orthorhombic InPd2K (Pnma), spin-paired calculation by DFT (r2SCAN) → average volume per atom 23 A^3/atom
monoclinic AgNO3·H2O (C2) by r2SCAN+rVV10 → average volume per atom 11 A^3/atom
tetragonal ordered Ba0.2Sr0.8O (I4/mmm) by r2SCAN+rVV10 → average volume per atom 18 A^3/atom
B2 ZnSc by DFT (r2SCAN) → average volume per atom 18 A^3/atom [experimental value: volume 18.80 Å³/atom (diffraction)]
C15 LuFe2 (Fd-3m) by DFT (r2SCAN) → average volume per atom 16 A^3/atom
trigonal Nb3LiI8 (P3m1) by r2SCAN+D4 → average volume per atom 32 A^3/atom
tetragonal Pb3TlAu2 (P-4m2) by DFT (r2SCAN) → average volume per atom 28 A^3/atom
hexagonal ZnPdLu (P-62m) by DFT-PBE → average volume per atom 19 A^3/atom
tetragonal silver bismuth sulfide (AgBiS2) (P4/nmm) by DFT (r2SCAN) → average volume per atom 25 A^3/atom [experimental value: AgBiS2 (P-3m1): volume 22.79 Å³/atom (diffraction)]
cubic FeTiSb (F-43m) by DFT-PBE → average volume per atom 18 A^3/atom
cubic CuPd2Mn (Fm-3m) by DFT (r2SCAN) → average volume per atom 14 A^3/atom
hexagonal InCuMg (P-62m) by DFT (r2SCAN) → average volume per atom 18 A^3/atom
monoclinic Na5Ir2HF12 (C2) by DFT (r2SCAN) → average volume per atom 13 A^3/atom
orthorhombic Ti2BiRbO6 (Amm2) by DFT (LDA) → average volume per atom 12 A^3/atom
orthorhombic Nb2NdCsO7 (Pmc2_1) by DFT (r2SCAN) → average volume per atom 15 A^3/atom [experimental value: volume 15.13 Å³/atom (diffraction)]
orthorhombic BaSiS3 (Pnma) by r2SCAN+rVV10 → average volume per atom 24 A^3/atom